r2SCAN meta-GGA run on Mg2V4CN in #164 finished: ΔEf = -0.5 eV per atom
MS1 run on β-V2O5 in P21/m, +2.4% uniaxial strain along [100], other dimensions held finished: computed Eg^dir = 2.211 eV; vs expt.: unstrained V2O5 (Pmmn): smallest direct gap 2.3 eV (powder, diffuse reflectance)
r2SCAN meta-GGA run on NbRh2 in #65 (remark: without LO-TO splitting) finished: highest-frequency Γ mode without LO–TO splitting = 239 cm⁻¹
mBJ run on aluminum orthoarsenate in #65 finished: computed Eg^dir = 3.347 eV
r2SCAN meta-GGA run on La2TiTe in #166 (remark: not the ground state) finished: ΔEf = -0.5 eV per atom
HSE06 hybrid DFT run on cubic Laves phase ZrNi2 finished: DOS within ~0.2 eV of EF = 0.530 states/eV per atom
r2SCAN meta-GGA run on KInS2 in R-3m (remark: without LO-TO splitting) finished: highest-frequency Γ mode without LO–TO splitting = 289 cm⁻¹
r2SCAN meta-GGA run on thallium(I) orthovanadate in #44, uniaxial [100] strain of +1.5% finished: strain energy per atom = 0.695 meV/atom, applied uniaxial stress (σ > 0 for tension) = 0.765 GPa
DFT-LDA run on MnFe2Ru in I4/mmm finished: DOS within ~0.2 eV of EF = 1.502 states/eV per atom, Fermi-surface average of vF = 3.432 10⁵ m/s
r²SCAN+SOC run on stannite Ag2CdSnS4 finished: computed Eg^dir = 0.616 eV
DFT-LDA run on CsRbSn2Br6 in #155 finished: volume per atom = 35 Å^3/atom
GGA-PBEsol run on WAu3 in #47 finished: ΔEf = 0.3 eV per atom
HSE06 hybrid DFT run on KLiSnS2 in #12, under 3 GPa pressure finished: computed Eg^dir = 2.565 eV
DFT-LDA run on AgCuCl6 in #148 finished: softest optical mode frequency at q = 0 (negative if unstable) = 61.33 cm⁻¹
r2SCAN meta-GGA run on NaLiZrSe3 in #12 finished: volume per atom = 22 Å^3/atom
GGA-PBEsol run on Na2Ba2BiSb in #115 (remark: doubtful) finished: average high-frequency dielectric constant = 7.410, isotropically averaged refractive index n(λ → ∞) = 2.722
HSE06+D3(BJ) run on bismuth selenide chloride in #160 finished: computed Eg^dir = 1.973 eV
WC run on GaAlN2 in #123, under 3 GPa pressure (remark: without LO-TO splitting) finished: highest-frequency Γ mode without LO–TO splitting = 670 cm⁻¹
r2SCAN meta-GGA run on LaZn2Al2 in #139 finished: electron-phonon resistivity at 300 K = 14 uOhm cm
PBEsol+SOC run on WRuCo2 in I-4m2 finished: magnetization M = 0.4 μB/atom
SG4 run on W3TaN4 in Pm finished: DOS within ~0.2 eV of EF = 0.564 states/eV per atom
PBEsol+D3(BJ) run on Cs2Li4Br5Cl in #121, +2.4% shear, axes [100] and [001] finished: computed Eg = 4.5 eV
r²SCAN+rVV10+SOC run on SnGe5 in #8 finished: DOS within ~0.4 eV of EF = 0.053 states/eV per atom
GGA-PBEsol run on Pt2CuIn in #65 finished: volume per atom = 15 Å^3/atom
HSE06 hybrid DFT run on pyrite-type magnesium dioxide, -4.5% (001) biaxial strain finished: computed Eg^dir = 6.798 eV, strain energy per atom = 39.73 meV/atom, average in-plane stress (tensile positive) = -16.07 GPa; vs expt.: MgO2 (Pa-3): optical gap 4.41 eV (nanostructure, UV-Vis absorption)
SevenNet-l3i5 (machine-learned potential) run on AgVGe in #129 finished: softest optical mode frequency at q = 0 (negative if unstable) = 64.10 cm⁻¹
MACE-MPA-0 (machine-learned potential) run on SrCO3 in R3m, -0.75% biaxial strain in the (11-20) plane finished: volume per atom = 14 Å^3/atom; vs expt.: unstrained SrCO3 (Pnma): volume 12.95 Å³/atom (diffraction)
GGA-PBEsol run on Li6AsSb in P-6m2 finished: C13 = 2.09 GPa, C33 = 85.24 GPa, C44 = 18.46 GPa, Poisson's ratio from the Hill-averaged bulk and shear moduli = 0.176, longitudinal wave speed cL in a polycrystal = 4.919 km/s, isotropic aggregate VS = 3.085 km/s
HSE06 hybrid DFT run on Cd2Mg2SeTe3 in #156, +4.5% shear, axes [1-100] and [11-20] finished: computed Eg = 1.9 eV
r²SCAN+rVV10 run on Pt4S5Te3 in P3m1 (remark: without LO-TO splitting) finished: highest-frequency Γ mode without LO–TO splitting = 327 cm⁻¹
GGA-PBEsol run on Ga5Al3N7P in #156 finished: volume per atom = 12 Å^3/atom
GGA-PBEsol run on scandium orthovanadate in #13 finished: directional harmonic mean hole mass ⟨1/mh*⟩⁻¹ = 1.346 mₑ, Voigt–Reuss–Hill shear modulus = 56.40 GPa, Hill-averaged Young's modulus = 151.5 GPa, Poisson's ratio from the Hill-averaged bulk and shear moduli = 0.343, longitudinal wave speed cL in a polycrystal = 7.320 km/s